Calculated properties

When a (101)-oriented indium antimonide surface (P42/mnm) (d_slab = 12.0 Å) is calculated with DFT-LDA, the electron affinity is 4.27 eV. When InSb (cubic, F-43m) is measured, the electron affinity is 4.59 eV.
We ran r2SCAN meta-GGA on a neutral In-on-Sn antisite in SnIn2GeP4 (Fmm2) (32-atom cell) and found that its average DOS within approximately ±0.4 eV of the Fermi level is 0.142 states/eV per atom.
We ran DFT-LDA on a neutral Ca monovacancy (site 1 of 2) in Ca8As5S (I-4) (28-atom simulation cell, with respect to the elemental phases) (remark: doubtful: it includes the strain energy of another functional's geometry) and found that its formation energy is 3.43 eV.
We ran HSE06 hybrid DFT on a neutral Mn monovacancy (4-fold site) in Mn3Cr3O8 (C2/m) (28 atoms per supercell) (remark: not the ground state) and found that its computed widest band gap in the vicinity of the Fermi level is 1.772 eV, its computed E_gap (HOMO-LUMO) is 1.772 eV, its net spin magnetization integrated over the cell is 39 μB and its maximum atom-resolved spin moment is 4.282 μB.
When a (11-20)-oriented TiNiLa2O6 surface (R-3) (d_slab = 8.3 Å) is calculated with HSE06 hybrid DFT (remark: not the ground state), the mean nearest-neighbor separation is 2.002 Å, the extent of the slab's atomic coordinates along the surface normal is 7.501 Å and the minimum atomic pair distance r_min is 1.817 Å.
When a (010)-oriented ordered In0.2Ga0.8As0.8Sb0.2 surface (Cm) (d_slab = 6.2 Å) is calculated with HSE06 hybrid DFT, the surface formation energy is 0.62 J m⁻².
We ran HSE06 hybrid DFT on a (110)-oriented AlGa2Sr surface (Pnma) (d_slab = 9.1 Å) and found that its computed bandgap is 0.00 eV.
When Ag substituting for Zn (site 3 of 3) in Ti2Zn5Sn (Pbam) (1 in 20) is calculated with DFT-LDA (remark: doubtful: it includes the strain energy of another functional's geometry), the substitution energy is 0.52 eV.
When a neutral Hf monovacancy (site 2 of 4) in TaHf4SSe9 (P1) (30-atom simulation cell, with respect to the elemental phases) is calculated with r2SCAN meta-GGA (remark: doubtful: it includes the strain energy of another functional's geometry), the formation energy is 5.75 eV.
We ran HSE06 hybrid DFT on a neutral Ca monovacancy (5-fold site) in CdCa2As2 (Cmc21) (30 atoms per supercell) and found that its computed widest band gap in the vicinity of the Fermi level is 1.529 eV and its computed E_gap (HOMO-LUMO) is 0.000 eV. In the lab, undoped CdCa2As2 (Cmc21) shows a band gap of 1.0 eV (UV/vis absorption).
We ran vdW-DF-C09 on Co incorporated on the Mn sublattice (4-fold site) in cubic quadruple perovskite Mn7LaO12 (1-in-14 replacement) and found that its average DOS within approximately ±0.4 eV of the Fermi level is 0.436 states/eV per atom, its spin polarization around the Fermi energy is -18.94 %, its net spin magnetization integrated over the cell is 51.17 μB and its maximum atom-resolved spin moment is 3.808 μB.
When a (001)-oriented NiRh2 surface (Pmmn) (d_slab = 15.5 Å) is calculated with r²SCAN+rVV10, the average DOS within approximately ±0.2 eV of the Fermi level is 1.200 states/eV per atom, the spin polarization around the Fermi energy is -7.98 % and the maximum atom-resolved spin moment is 0.929 μB.
We ran PBEsol+D3(BJ) on Te2As2Se (R-3m) and found that its m_e* is 0.08 m₀.
When Zr4Mg3 (P63/m) is calculated with mBEEF, the computed bandgap is 0.00 eV.
When a (100)-oriented ZnAu5Sr surface (I-4m2) (d_slab = 7.1 Å) is calculated with DFT (PBEsol), the surface formation energy is 0.98 J m⁻².
When a (110)-oriented CrNb surface (Pm-3m) (d_slab = 8.7 Å) is calculated with DFT (PBEsol), the average DOS within approximately ±0.2 eV of the Fermi level is 1.130 states/eV per atom.
When Si incorporated on the P sublattice (site 3 of 3) in Al3Ga4P3Sb4 (R3m) (Si doping level: 8.33%) is calculated with r2SCAN meta-GGA, the lattice parameter along the a axis is 4.140 Å, the cell length c is 71.57 Å, the mean dopant-site bond length (CN = 4) is 2.442 Å and the volumetric strain based on volume per atom is 0.163 %.
We ran SevenNet-l3i5 (machine-learned potential) on MgNaSb (P4/nmm) and found that its ΔE_f is -0.52 eV atom⁻¹.
We ran optB86b-vdW+U+SOC on a (110)-oriented GdMg3 surface (Fm-3m) (d_slab = 5.1 Å) (remark: not the ground state) and found that its average DOS within approximately ±0.2 eV of the Fermi level is 0.891 states/eV per atom, its maximum atom-resolved spin moment is 6.975 μB and its largest absolute orbital contribution to an atom's magnetic moment is 0.020 μB.
When Au8Pd3 (C2/m) is calculated with HSE06 hybrid DFT, the computed bandgap is 0.00 eV.
When a (010)-oriented Cu7Co surface (P21/m) (d_slab = 6.2 Å) is calculated with DFT (PBEsol), the surface formation energy is 2.03 J m⁻².
We ran HSE06 hybrid DFT on a neutral Ge monovacancy (site 1 of 2) in SnNb5Ge2 (Fmmm) (32-atom simulation cell, with respect to the elemental phases) (remark: doubtful: it includes the strain energy of another functional's geometry) and found that its formation energy is 3.11 eV.
We ran PET-OMAD-S (machine-learned potential) on Al substituting for Ga (site 3 of 3) in InGa5Sb6 (P-4m2) (1 in 10) and found that its substitution energy is 0.03 eV.
When Co incorporated on the Ni sublattice (next to 4 Mo and 8 Pt) in Ni3Pt4Mo (C2/m) (1-in-12 replacement) is calculated with DFT (PBEsol) (remark: doubtful: it relaxed to a cell whose proportions differ from the given one's by over 8%), the average DOS within approximately ±0.4 eV of the Fermi level is 1.314 states/eV per atom, the spin polarization around the Fermi energy is -14.06 %, the net spin magnetization integrated over the cell is 4.393 μB and the maximum atom-resolved spin moment is 1.140 μB.